AsBaMn2P [I4mm] was studied in r²SCAN, where its ΔH_f equals -1.02 eV per atom. Within r²SCAN+rVV10, Cs2PdCl6 (cesium hexachloropalladate) [Fm-3m] is found to have a calculated direct band gap of 1.53 eV. Within r²SCAN, BiBO3 [R-3c] is found to have a crystallographic density D_x of 6.81 g/cm^3, an energy above the lowest-energy combination of other phases of 16 meV atom⁻¹ and an atomization energy per atom of 5.34 eV per atom. Within r²SCAN+rVV10, HgSe4TiTl2 [I-42m] is found to have a net magnetic moment μ of 0.00 Bohr magnetons per atom. AlNi2Sc2Si [Pmc21] was studied in r²SCAN, where its crystallographic density D_x equals 4.75 g/cm^3, its energy above the lowest-energy combination of other phases equals 24 meV atom⁻¹, its atomization energy per atom equals 5.02 eV per atom and its D(E_F) equals 0.54 per eV per atom. Within r²SCAN, TaSeS [R3m] is found to have a volume of 21.9 A^3/atom. Fe3GeO6 [P1] was studied in r²SCAN+U, where its net magnetic moment μ equals 0.40 Bohr magnetons per atom. Within r²SCAN+rVV10, Hf2O3Se [P21] is found to have a crystallographic density D_x of 9.22 g/cm^3 and an atomization energy per atom of 7.22 eV per atom. As2BaBe2 [I4/mmm] was studied in r²SCAN+rVV10, where its ΔH_f equals -0.80 eV per atom. Within r²SCAN, Ga2LaRh2 [P4/nmm] is found to have a crystallographic density D_x of 8.54 g/cm^3, an energy above the lowest-energy combination of other phases of 12 meV atom⁻¹, an atomization energy per atom of 4.99 eV per atom and a D(E_F) of 0.46 per eV per atom. Al2BF3O3 [R32] was studied in r²SCAN+rVV10, where its ΔH_f equals -3.39 eV per atom. CrCs2N4Ti [F-43m] was studied in r²SCAN+rVV10, where its net magnetic moment μ equals 0.00 Bohr magnetons per atom. Within RPBE, RbBF4 (rubidium fluoroborate) [Pnma] (compare: elements) is found to have a RPBE equilibrium volume of 18.65 A^3/atom and a ΔE_f (RPBE) of -2.960 eV per atom. In experiments on RbBF4 (Pnma), the volume is 15.61 Å³/atom (diffraction) and the formation enthalpy is -1880 kJ/mol. Within r²SCAN, NbTc2Ge [Fm-3m] is found to have a net magnetic moment μ of 0.00 Bohr magnetons per atom. BiOI (bismuth(III) oxyiodide) [P4/nmm] was studied in PBE, where its volume equals 28.1 A^3/atom. When BiOI (P4/nmm) is measured, the volume is 24.16 Å³/atom (diffraction). Within r²SCAN, Ca2N2Sr [C2/m] is found to have a net magnetic moment μ of 0.00 Bohr magnetons per atom.